Within PBE0@PBE, ZrO₂ in P4₂/nmc (+3% isotropic strain within the (001) plane) is found to have a calculated band gap of 6.18 eV. As measured, unstrained ZrO2 (tetragonal, P42/nmc) has a band gap of 5.8 eV.
GaVS₂Se₂ in P2/m was studied in LDA, where its magnetization M equals 0.00 μB/atom.
rock-salt NaI was studied in LDA (VWN), where its calculated band gap equals 3.47 eV. In experiments on it, the band gap is 5.9 eV (rock salt, mostly low-temperature values).
GaIn₂Sb₃ in Cc was studied in PBEsol, where its E_form equals -0.08 eV atom⁻¹.
SnGeTi₂O₈ in Pmmm (-0.8% strain applied along the [001] axis) was studied in PBEsol, where its a equals 2.991 Å, its b lattice parameter equals 6.519 Å, its cell parameter along the c axis equals 6.483 Å, its mass density equals 5.453 g/cm^3, its average nearest-neighbor distance equals 1.944 Å and its shortest bond length from Ge to its first coordination sphere equals 1.909 Å.
Cd₅Pb₃Te₈ in Cm was studied in HSE06@PBE, where its calculated band gap equals 1.45 eV.
GaAlO₃ in R3c was studied in HSE06@PBE, where its calculated band gap equals 6.00 eV. As measured, GaAlO3 (alloy, R-3c) has a band gap of 6.45 eV (film, XPS energy-loss onset).
Within HSE06@PBE, a sheet of SnBiSbSe4 is found to have a calculated band gap of 0.79 eV.
Within revPBE, TiNbAlC in P6̄m2 (P6̄m2 configuration, 33% heteroatomic pairs) is found to have a DOS near E_F (about ±0.4 eV) of 0.342 states/eV per atom.
Within PBEsol, YNi₂Si₂ in I4/mmm (ε = +1.6% along [100], all other strain components zero) is found to have an average nearest-neighbor distance of 2.437 Å, a shortest bond length from Y to its first coordination sphere of 3.050 Å and a maximum first-shell Y–neighbour separation r_max of 3.103 Å.
Al₅InSb₆ in P31m (+2% isotropic strain within the (0001) plane) was studied in LDA (remark: without LO-TO splitting), where its ω_max(Γ) equals 312 cm-1.
Within BLYP, a nanosheet of NbSnS₄ is found to have a DOS near E_F (about ±0.2 eV) of 0.477 states/eV per atom.
Nb₂GeSn in P6̄m2 was studied in PBEsol, where its mass density equals 6.159 g/cm^3, its average nearest-neighbor distance equals 2.547 Å, its a equals 4.311 Å, its cell parameter along the c axis equals 12.63 Å and its mean bond length between the Nb site and its 4 nearest neighbours equals 2.587 Å.
L12 FePd3 in Pm-3m (+1.6% biaxial strain in the (110) plane) was studied in MACE-MPA-0 (machine-learned potential), where its atomic volume equals 15.1 Å³ per atom.
Within PBE, Cr₂Te₃ in R3̄ is found to have a DOS near E_F (about ±0.2 eV) of 0.284 states/eV per atom, a DOS spin polarization near E_F of 82.80 % and a largest atomic spin magnetic moment of 2.965 μ_B. As measured, Cr2Te3 (trigonal, Cr-deficient NiAs-type, P-31c) has an ordered moment of 2.6 μB (for Cr, neutron diffraction).
Within PBEsol, a nanosheet of Na₂H₆SnS₆ is found to have an EA of 2.97 eV.
Within PBEsol, alpha-Ta is found to have an atomic volume of 17.7 Å³ per atom. Measurements on it find a volume of 18.06 Å³/atom (diffraction).
As₂S₃ in C2/m (at the lattice parameters of As₂Se₃) was studied in PET-MAD-S 1.6+D3(BJ) (machine-learned potential) (remark: without LO-TO splitting), where its ω_max(Γ) equals 370 cm-1.
VPtSSe₃ in P3m1 was studied in PBE+D3(BJ), where its magnetization M equals 0.21 μB/atom.
Gd₃CSb in Pm3̄m ([110], [001] shear strain component = +6.75%) was studied in PBE, where its largest atomic spin magnetic moment equals 6.843 μ_B, its energy relative to the unstrained structure equals 14.08 meV per atom and its tangential stress equals 2.720 GPa.
YAlSi₂O₇ in C2 was studied in PBEsol, where its E_form equals -3.14 eV atom⁻¹.
Within MACE-MPA-0 (machine-learned potential), Pb₆ZnS₇ in R3̄m is found to have an E_form of -0.50 eV atom⁻¹.
Within PBE0@PBE, Hf3ZrO8 in Cmmm is found to have a calculated min. direct gap of 6.179 eV.
AlGa₄PAs₄ in Cm was studied in rSCAN, where its calculated band gap equals 1.16 eV.